First-principles data

1. B3 beryllium monosulfide: DFT-r2SCAN calculated VBM–CBM gap 3.60 eV; vs measured: band gap 5.5 eV
2. Sr4Al5Sn (space group Amm2), on the lattice of Sr4Al5Ga: DFT-r2SCAN bulk modulus 42 GPa
3. C7H4NiO2S7 (space group C2/c), at 2 GPa: DSH calculated VBM–CBM gap 0.96 eV
4. tetragonal Sn₂Si₅C (space group I-4): MACE-MPA-0 (machine-learned potential) cell volume per atom 20.5 Å³/atom
5. rhombohedral Zn₃Mg₄O₇ (space group R-3m): MACE-MPA-0+D3(BJ) (machine-learned potential) isotropic shear modulus μ (Hill approximation) 89.31 GPa, VRH Young's modulus 227.9 GPa, C11 306.6 GPa, C12 105.3 GPa, C13 95.46 GPa, C33 319.2 GPa
6. trigonal VZrHfS₆ (space group P3m1), +6.75% shear strain between [11-20] and [1-100]: rev-vdW-DF2 calculated VBM–CBM gap 0.00 eV
7. Mg5CrNi2O8 (space group P4/mmm): DFT-r2SCAN net magnetic moment μ 0.45 μB per atom
8. rhombohedral ScNaS₂ (space group R-3m), +3% uniaxial strain along [11-20]: DFT-PBEsol low-frequency dielectric constant 16.3
9. trigonal ZrVCrN₃ (space group P3m1): WC D(E) averaged from about 0.2 eV below to about 0.2 eV above EF 0.449 states/eV per atom, electron spin polarization in an energy window around EF -8.02 %, maximum spin magnetic moment on a single atom 2.027 μB
10. monoclinic B₂S₂O₉ (space group C2), +1% biaxial strain in the (001) plane: HSE06+D3 conduction-band effective mass 0.60 m_e
11. monoclinic Mg₂Sr₃P₄ (space group C2/m), +2% biaxial strain in the (100) plane: PET-OMat-S (machine-learned potential) cell volume per atom 25.5 Å³/atom
12. monoclinic C₄H₂N₂O₄ (space group P2₁/c), at 4.5 GPa: HSE06+D3(BJ) calculated minimum direct band gap 3.632 eV
13. tetragonal Sn₂HgMgAs₄ (space group I-4): MACE-MPA-0 (machine-learned potential) cell volume per atom 29.1 Å³/atom
14. trigonal Ga₂Co₂Ge (space group P-3m1), +2% biaxial strain in the (0001) plane: PBEsol+DMFT largest paramagnetic-state d-shell local moment at long times 0.165 μB, largest instantaneous d-shell magnetic moment 1.376 μB, quasiparticle mass renormalisation 1.361
15. triclinic CH₂P₄ (space group P1): HSE12s calculated minimum direct band gap 2.110 eV
16. Y2PtAuGa4Al8 (space group I4/mmm): SevenNet-l3i5 (machine-learned potential) bulk modulus 93 GPa
17. monoclinic Mg₃LiKO₄ (space group Cm): PBEsol+D3 directionally averaged hole effective mass (harmonic mean) 3.140 m_e
18. tetragonal Cd₂MgS₂Se (space group I4mm): DFT-PBEsol lattice parameter a 3.842 angstrom, c-axis length 16.29 angstrom, theoretical density 5.417 g/cm^3, average nearest-neighbor distance 2.642 angstrom
19. MoSi2-type PdTi₂: rev-vdW-DF2 D(E) averaged from about 0.2 eV below to about 0.2 eV above EF 0.649 states/eV per atom, mean Fermi speed 4.096 10⁵ m/s
20. tetragonal GaIn₄P₅ (space group I-4): vdW-DF-C09 cell volume per atom 24.9 Å³/atom
21. triclinic Ti₄CdMg₃N₈ (space group P1): PET-MAD-S 1.6 (machine-learned potential) E_f -1.34 eV per atom
22. orthorhombic Co₂La₂Mg (space group Cmmm), -1.2% uniaxial strain along [001]: DFT-PBEsol longest Mg–neighbour distance in the first coordination sphere 3.075 angstrom, mean transverse normal strain 0.382 %
23. orthorhombic silver antimony disulfide (space group Pnma), -0.5% biaxial strain in the (010) plane: DFT-HSE06 cell volume per atom 23.8 Å³/atom; vs measured: unstrained AgSbS2 (C2/c): volume 23.17 Å³/atom (diffraction)
24. orthorhombic Zn₂SeS (space group Pmc2₁): DSH calculated VBM–CBM gap 3.23 eV
25. trigonal AlCr₂ (space group P-3m1), spins up-up-down: DFT-HSE06 calculated VBM–CBM gap 0.00 eV
26. alpha-Ga2O3 (space group R-3c), +2.4% biaxial strain in the (10-10) plane, other dimensions held: vdW-DF-cx calculated minimum direct band gap 2.420 eV; vs measured: unstrained Ga2O3 (α (corundum), R-3c): smallest direct gap 5.3 eV
27. tetragonal Mo₃HfN₂ (space group P4mm): DFT-PBEsol (remark: without LO-TO splitting) highest-frequency Γ mode without LO–TO splitting 621 cm^-1
28. tetragonal Al₄Pd₅Hf (space group P4/mmm): DFT-PBEsol (remark: without LO-TO splitting) highest-frequency Γ mode without LO–TO splitting 324 cm^-1
29. Ca2TaZrO6 (space group R3): DFT-HSE06 D(E) averaged from about 0.2 eV below to about 0.2 eV above EF 0.249 states/eV per atom
30. hexagonal Pt₅Yb (space group P6/mmm): DFT-r2SCAN D(E) averaged from about 0.2 eV below to about 0.2 eV above EF 0.554 states/eV per atom
31. rhombohedral InTi₂N (space group R3m), -4.5% biaxial strain in the (11-20) plane: rSCAN D(E) averaged from about 0.2 eV below to about 0.2 eV above EF 0.492 states/eV per atom, mean Fermi speed 3.068 10⁵ m/s
32. Sn2Pt3S5Se5 (space group P3m1), at 8 GPa: r²SCAN+D3(BJ) D(E) averaged from about 0.4 eV below to about 0.4 eV above EF 0.145 states/eV per atom